Computed values

r²SCAN+rVV10 gives ThAlSiN [P4/nmm] a volume per atom of 18.8 Å³ per atom.
r²SCAN gives ZrGe$_{2}$ (zirconium digermanide) [Cmcm] a volume per atom of 18.3 Å³ per atom. Measurements on it find a volume of 17.78 Å³/atom (diffraction).
r²SCAN+rVV10 gives CdI2-type magnesium diiodide a volume per atom of 34.3 Å³ per atom. In the lab, it shows a volume of 34.18 Å³/atom (150 K, diffraction).
r²SCAN+rVV10 predicts that LiAgI$_{2}$ [I4$_{1}$/amd] has a volume per atom of 27.6 Å³ per atom.
r²SCAN predicts that RhAuZn2 [P4/mmm] has a volume per atom of 14.4 Å³ per atom.
r²SCAN gives CsBaRh$_{4}$Ge$_{4}$ [Cmmm] a volume per atom of 22.8 Å³ per atom.
r²SCAN predicts that YBiO$_{2}$Br$_{2}$ [Pmma] has a volume per atom of 21.5 Å³ per atom.
r²SCAN predicts that TiP (titanium(III) phosphide) [Fm-3m] (spin polarization neglected) has a volume per atom of 15.5 Å³ per atom.
PBE predicts that V$_{9}$Pt [P4/mmm] has a volume per atom of 13.6 Å³ per atom.
r²SCAN predicts that Zr$_{5}$Te$_{4}$ [I4/m] has a volume per atom of 25.4 Å³ per atom. Measurements on it find a volume of 24.74 Å³/atom (293 K, diffraction).
vdW-DF-cx predicts that Cs2GeCl6 [Fm-3m] has a volume per atom of 29.4 Å³ per atom. Experiment gives Cs2GeCl6 (Fm-3m) a volume of 29.56 Å³/atom (diffraction).
HSE06+D3 predicts that CsAs$_{4}$O$_{6}$F [C2/m] has a volume per atom of 17.5 Å³ per atom.
r²SCAN predicts that ZrPtAu [Cmcm] has a volume per atom of 18.1 Å³ per atom.
r²SCAN predicts that AuRhF$_{6}$ [R-3] has a volume per atom of 13.0 Å³ per atom.
r²SCANh gives RbNaMg$_{2}$H$_{6}$ [P4/mmm] a volume per atom of 12.5 Å³ per atom.
r²SCAN+rVV10 predicts that 1T-Lu2CCl2 [P-3m1] has a volume per atom of 20.1 Å³ per atom.
r²SCAN gives GdOCl [P-6m2] a volume per atom of 18.7 Å³ per atom.
r²SCAN predicts that HgTh$_{2}$N$_{2}$ [I4/mmm] has a volume per atom of 21.7 Å³ per atom.
r²SCAN predicts that HoRhIrSi2 [P4/nmm] has a volume per atom of 16.2 Å³ per atom.
r²SCAN+rVV10 predicts that Sr$_{2}$P$_{2}$Se$_{6}$ [P2$_{1}$/c] has a volume per atom of 26.7 Å³ per atom. When it is measured, the volume is 26.68 Å³/atom (diffraction).
r²SCAN+rVV10 predicts that BaNH (barium imide) [Cmcm] has a volume per atom of 17.8 Å³ per atom.
r²SCAN gives LaCuOS (lanthanum copper oxysulfide) [P4/nmm] a volume per atom of 17.0 Å³ per atom. Experiment gives it a volume of 17.00 Å³/atom (diffraction).
r²SCAN+rVV10 gives rock-salt thorium nitride a volume per atom of 17.1 Å³ per atom. As measured, it has a volume of 17.01 Å³/atom (diffraction).
r²SCAN gives ThOTe (thorium oxide telluride) [P4/nmm] a volume per atom of 24.4 Å³ per atom. When ThOTe (P4/nmm) is measured, the volume is 21.47 Å³/atom (diffraction).
r²SCAN+rVV10 gives Zn$_{5}$TeSe$_{4}$ [I-4] a volume per atom of 23.5 Å³ per atom.
r²SCAN gives Cs$_{2}$Ge$_{2}$O$_{3}$ [Pnma] a volume per atom of 23.6 Å³ per atom.
r²SCAN+rVV10 predicts that K$_{2}$PdF$_{4}$ (potassium tetrafluoropalladate(II)) [I4/mmm] has a volume per atom of 17.6 Å³ per atom.
r²SCAN predicts that Rb$_{2}$SiF$_{6}$ (rubidium fluosilicate) [Fm-3m] has a volume per atom of 16.5 Å³ per atom.
r²SCAN gives TlLaO$_{2}$ [R-3m] a volume per atom of 19.3 Å³ per atom.
r²SCAN gives CaPt [Pm-3m] a volume per atom of 20.8 Å³ per atom.
r²SCAN gives LiBa$_{4}$Cu$_{3}$O$_{6}$ [Im-3m] a volume per atom of 17.9 Å³ per atom.
r²SCAN predicts that RaEuO$_{2}$ [R-3m] has a volume per atom of 19.3 Å³ per atom.